{"formula": "Au1 Cd2 Cu1 Pb2", "sg": "F222, orthorhombic", "case": "(110) surface plane, film thickness 9.5 Å", "xc": "revPBE+D3(BJ)", "remark": "doubtful", "electronic density of states near the Fermi level (within about 0.2 eV) [states/eV per atom]": 0.487}
{"formula": "TaNbO5", "sg": "Pmm2", "xc": "DFT (PBEsol)", "calculated width of the largest electronic gap close to EF [eV]": 1.569, "calculated HOMO-LUMO gap [eV]": 1.569}
{"formula": "Ru1 Te2", "case": "(010)-cut slab, around 13 angstroms thick, outermost tellurium swapped out for selenium", "xc": "DFT (PBEsol)", "electron affinity χ [eV]": 4.7}
{"formula": "Cd2 Cl6 Mg1", "sg": "P-31m, trigonal", "case": "2D form, N = 3 layers", "xc": "WC+SOC", "remark": "doubtful", "reciprocal of the direction-averaged inverse hole effective mass [mₑ]": 1.323}
{"formula": "3R-TaS2", "sg": "R3m", "case": "sheet, 3 layers", "xc": "PBE+D3(BJ)", "E_vac − EF [eV]": 6.0, "measured": "TaS2 (P63/mmc): work function = 5.6 eV"}
{"formula": "Al1 As2 In5 P4", "sg": "Pmm2, orthorhombic", "xc": "WC", "remark": "doubtful: it includes the strain energy of another functional's geometry", "ΔE_mix vs. Pmm2 In5AlP6 and Pmm2 In5AlAs6 [meV atom⁻¹]": 2.281}
{"formula": "Cd2 Mg3 Te6 Zn1", "sg": "Cm, monoclinic", "xc": "DFT (PBEsol)", "calculated smallest direct gap [eV]": 1.302}
{"formula": "Ga1 In1 S3", "sg": "R3c, rhombohedral", "xc": "PW91", "formation enthalpy [eV per atom]": -0.5}
{"formula": "ordered K0.5Na0.5H", "sg": "P4/mmm, tetragonal", "xc": "PET-OMAD-S (machine-learned potential)", "cell volume per atom [A^3/atom]": 18}
{"formula": "NiAs-type CrSb", "case": "(10-10) surface plane, film thickness 3.5 Å", "xc": "DFT (PBE)", "calculated electronic band gap [eV]": 0.0, "measured": "bulk CrSb (P63/mmc): band gap = 0 eV (a metal, no gap)"}
{"formula": "HfSi4C5", "sg": "I-4", "case": "neutral Si-on-C antisite (next to 1 Hf and 3 Si), 40-atom cell", "xc": "revTPSS", "calculated width of the largest electronic gap close to EF [eV]": 0.965, "calculated HOMO-LUMO gap [eV]": 0.965}
{"formula": "V2Cl", "sg": "C222", "xc": "DFT (PBE)", "electronic density of states near the Fermi level (within about 0.2 eV) [states/eV per atom]": 1.050, "mean Fermi velocity ⟨vF⟩ [10⁵ m/s]": 2.261}
{"formula": "GeSi2N4", "sg": "Pm", "case": "In substituting for Si (site 1 of 4), 1 in 8", "xc": "DFT (PBEsol)", "remark": "doubtful", "energy of substitution [eV]": 6.1}
{"formula": "Si2CGe", "sg": "P3m1", "case": "(11-20) surface, 6.9 Å film", "xc": "r2SCAN meta-GGA", "remark": "doubtful: it includes the strain energy of another functional's geometry", "surface energy γ [J/m^2]": 0.5}
{"formula": "Ag1 Cu1 Pt1 Zn1", "sg": "Pmm2, orthorhombic", "case": "(110) surface plane, film thickness 11.2 Å", "xc": "r2SCAN meta-GGA", "surface energy γ [J/m^2]": 1.2}
{"formula": "Si8C7Ge", "sg": "Pm", "xc": "PW91", "remark": "doubtful: it includes the strain energy of another functional's geometry", "formation enthalpy [eV per atom]": 0.0}